First-principles data

When molybdenum is calculated with GGA-PBE, the volume is 15.7 Å³ per atom. Measurements on it find a volume of 15.58 Å³/atom (diffraction).
We ran Stillinger-Weber (force field) on HgCd<sub>3</sub>S<sub>2</sub>Se<sub>2</sub> (P3m1, #156) and found that its volume is 26.3 Å³ per atom.
When Ti4CN3 (C2/m) is calculated with MACE-MPA-0 (machine-learned potential), the bulk modulus is 271 GPa.
We ran PBE0@PBE on WMoS<sub>4</sub> (P-6m2, #187) and found that its computed band gap is 1.95 eV. Experimentally, WMoS4 (alloy, P63/mmc) has a band gap of 1.4 eV (photoluminescence at ambient conditions).